An isolated sheet of vanadium telluride VTe₂ was studied in RPBE, where its total magnetic moment per atom equals 0.33 μ_B/atom.
Within PBEsol, the titanium niobium molybdenum nitride TiNb₂MoN₄ [P3m1] is found to have an elastic stiffness constant C33 of 748.6 GPa, an elastic stiffness constant C44 of 235.2 GPa, a Voigt-Reuss-Hill Poisson ratio ν_VRH of 0.236, a polycrystalline longitudinal sound velocity of 8.882 km/s, a transverse acoustic velocity v_T in polycrystalline form of 5.218 km/s and a Debye temperature Θ_D from the average sound velocity of 794.0 K.
Within PBE, Al3V3N8 [P-6] (+0.8% uniaxial strain along [1-100]) is found to have a computed band gap of 0.00 eV.
As measured, MgZnO2 (alloy, P63mc) has a band gap of 4.5 eV (film). Within r²SCAN+rVV10, the magnesium zinc oxide MgZnO₂ [P3m1] is found to have a computed direct band gap of 1.899 eV.
Within PET-OMat-S (machine-learned potential), the molybdenum manganese boride MoMnB₈ [P2/m] is found to have an atomic volume of 7.9 Å3/atom.
Within LDA, lonsdaleite Si (remark: doubtful: it includes the strain energy of another functional's geometry) is found to have a total energy with respect to the diamond structure of 9.52 meV per atom.
Ru3Sb [Pm-3m] was studied in SevenNet-l3i5 (machine-learned potential), where its shear modulus (VRH average) equals 44.18 GPa, its Young's modulus E in the Hill approximation equals 125.3 GPa, its elastic stiffness constant C11 equals 300.8 GPa, its elastic stiffness constant C12 equals 230.3 GPa, its elastic stiffness constant C44 equals 51.38 GPa and its Voigt-Reuss-Hill Poisson ratio ν_VRH equals 0.418.
Within PBEsol, TaNb5C3N3 [Cm] is found to have an enthalpy of formation of -0.92 eV/atom.
GeSi₉ [R3m] ((0001) plane strained biaxially by -2.25%) was studied in Tersoff (force field), where its atomic volume equals 19.6 Å3/atom.
Experiment gives unstrained TiO2 (anatase, I41/amd) an electron mass of 1 m_e (single crystal). Within GFN1-xTB (tight binding), rutile TiO₂ ((110) plane strained biaxially by +1.2%) is found to have an electron effective mass of 1.21 m_e.
Within PET-OMat-S (machine-learned potential), Mn₃Co₂Ni intermetallic [P4/mmm] ((001) plane strained biaxially by -0.8%) is found to have an atomic volume of 11.8 Å3/atom.
Within PET-OMat-S (machine-learned potential), Ga5AlP3As3 [Pmm2] (+2% uniaxial strain along [001]) is found to have an atomic volume of 22.4 Å3/atom.
Within SevenNet-l3i5 (machine-learned potential), the lead gallium niobium oxide Pb₂GaNbO₆ [P4/mmm] is found to have an enthalpy of formation of -1.79 eV/atom.
FeCo2Ni [Cmmm] (-1.5% biaxial strain in the (001) plane) was studied in LDA, where its computed band gap equals 0.00 eV.
In the lab, HFeO2 (α (goethite), Pnma) shows an ordered moment of 4 μB (for Fe). Within LDA, lepidocrocite (HFeO₂) [Cmcm] (remark: not the ground state) is found to have a near-Fermi-level density of states (DOS, window half-width ≈ 0.2 eV) of 0.660 states/eV per atom, a spin polarisation near the Fermi level of -29.31 % and a largest local magnetic moment (spin contribution) of 3.941 μB.
the sodium lanthanum hafnium oxide NaLaHf₂O₆ [I4̄2m] was studied in PBEsol (remark: doubtful), where its electron effective mass equals 1.19 m_e.
Experiment gives unstrained Cu2MnSnS4 (I-42m) a saturation moment per atom of 0.5875 μB (in a saturating field, 1.4 K, vibrating-sample magnetometry). stannite-type Cu₂MnSnS₄ ((001) plane strained biaxially by +1.5%) was studied in r2SCAN, where its total magnetic moment per atom equals 0.62 μ_B/atom.
Ca2ZrTiO6 [Amm2] was studied in PBE, where its theoretical density equals 3.763 g/cm3, its mean NN distance equals 2.004 Å, its lattice parameter a equals 3.869 Å, its lattice parameter b equals 7.766 Å and its average of the 8 shortest interatomic distances from the Ca site equals 2.624 Å.
GeSc₂S₄ [I4̄m2] was studied in PET-OMat-S (machine-learned potential), where its atomic volume equals 20.9 Å3/atom.
In experiments on unstrained AgAsS2 (trechmannite, R-3), a = 13.98, c = 9.12 Å (single crystal) and the density is 4.7 g/cm³. Within PBEsol, AgAsS₂ [R3̄] ((0001) plane strained biaxially by -1%) is found to have a lattice parameter a of 13.60 Å, a lattice parameter c of 9.202 Å, a theoretical density of 5.004 g/cm3, a mean NN distance of 2.337 Å, a shortest Ag–X distance (X in the first shell) of 2.546 Å and a maximum first-shell bond length around silver of 2.668 Å.
Experiment gives SiC (R3m) a = 3.073, c = 82.96 Å (33R). Experiment gives SiC (phase not stated) a density of 3.21 g/cm³ (platelets). Within PBEsol, 33R-SiC [R3m] is found to have a lattice parameter a of 3.079 Å, a lattice parameter c of 83.09 Å, a theoretical density of 3.221 g/cm3 and a mean NN distance of 1.885 Å.
4H-Ge ((0001) plane strained biaxially by +2%) was studied in PET-OMAD-S (machine-learned potential), where its lowest optical-branch frequency at the BZ center (negative for an imaginary mode) equals 49.92 cm-1.
TiSiO₄ [F4̄3m] was studied in LAK (remark: doubtful), where its hole effective mass m_h* harmonically averaged over directions equals 1.657 m_e.
Within MACE-MPA-0 (machine-learned potential), the strontium lead tin oxide SrPbSn₂O₆ [Amm2] is found to have a lowest optical-branch frequency at the BZ center (negative for an imaginary mode) of 56.75 cm-1.
Within PBEsol, MnFePd₃Ni₃ intermetallic [P4̄m2] ((001) plane strained biaxially by -0.5%) is found to have a near-Fermi-level density of states (DOS, window half-width ≈ 0.2 eV) of 0.683 states/eV per atom, a spin polarisation near the Fermi level of -39.32 %, a largest local magnetic moment (spin contribution) of 3.661 μB, a strain-induced change in total energy of 0.546 meV per atom and a half-trace of the in-plane stress tensor (compression negative) of -1.261 GPa.
WMoSe₂Te₂ [P6̄m2] was studied in PBE+D3(BJ), where its atomic volume equals 21.8 Å3/atom.
When unstrained CoPd (Fm-3m) is measured, the saturation moment per atom is 1.16 μB (extrapolated to 0 K and infinite field, magnetic induction). Within LDA, CoPd [P-6m2] (+2.4% uniaxial strain along [11-20]) is found to have a total magnetic moment per atom of 1.09 μ_B/atom.
Within LDA, the indium sodium sulfide InNa₃S₂ [Pmmm] (remark: without LO-TO splitting) is found to have an ω_max(Γ) of 362 cm-1.
Within PBE0@PBE, the barium lead zirconium oxide BaPbZr₂O₆ [I4mm] is found to have a computed direct band gap of 5.999 eV.
Within GLLB-SC, SnGe₃O₈ [Cmmm] is found to have a computed band gap of 2.60 eV.
Within MACE-MPA-0 (machine-learned potential), Co₂CuAl₂ intermetallic [P3m1] is found to have an enthalpy of formation of -0.17 eV/atom.
Within vdW-DF-cx, MgGeO₂ [P4/nmm] is found to have an electron effective mass of 0.46 m_e.